* GeSeS (space group No. 24): DFT-r2SCAN volume per atom 26.3 A^3/atom
* V$_{3}$TiO$_{9}$ (space group No. 12): r²SCAN+U (remark: the magnetic order is undecided) net magnetization 0.08 μ_B/atom
* NaCl-type strontium selenide: DFT-r2SCAN density 4.48 g/cm³, energy relative to the most stable decomposition products -511 meV atom⁻¹, crystal binding energy relative to isolated atoms 4.54 eV atom⁻¹; vs experiment: density = 4.54 g/cm³, cohesive energy = 191 kcal/mol (298 K)
* Ni$_{6}$P$_{7}$O$_{24}$ (space group No. 11): a test of r²SCAN+U's magnetic order (no splitting calculated) (remark: not an altermagnet) average altermagnetic spin splitting (HSE06) 0.000 eV
* CuHf$_{4}$Si$_{4}$ (space group No. 12): the RPA on the volume (on r²SCAN's orbitals) equilibrium volume V$_{0}$ within the random phase approximation (RPA) 16.29 A^3/atom; vs experiment: volume = 16.43 Å³/atom (296 K, diffraction)
* BiIn2Se4I (space group Pnma): r²SCAN+rVV10 net magnetization 0.00 μ_B/atom
* Nb$_{5}$B$_{6}$ (111) (space group No. 65): DFT-r2SCAN work function 4.19 eV
* In$_{2}$CuPd$_{3}$Mn$_{2}$ (space group No. 160): DFT-r2SCAN density 9.42 g/cm³, energy relative to the most stable decomposition products 33 meV atom⁻¹, crystal binding energy relative to isolated atoms 3.86 eV atom⁻¹, D(E$_{F}$) 0.33 per eV per atom
* Cu$_{7}$Rh (space group No. 225): DFT-r2SCAN ΔH$_{f}$ 0.00 eV atom⁻¹
* ZnK2Te2 (space group Ibam, no. 72), gap: G0W0, wavelength: 589, thickness: 500: r²SCAN+rVV10 with independent particles and G0W0's gap, at long wavelengths independent-particle refractive index in the long-wavelength limit 2.11, zero-frequency birefringence at the independent-particle level 0.101
* Na2LiMg(CO3)(PO4) (space group P21/m): r²SCAN+U G-modulus 28.4 GPa, Young's modulus 74.7 GPa
* SnHgLi$_{2}$Te$_{4}$ (101) (space group No. 121): DFT-r2SCAN surface energy γ 0.23 J/m²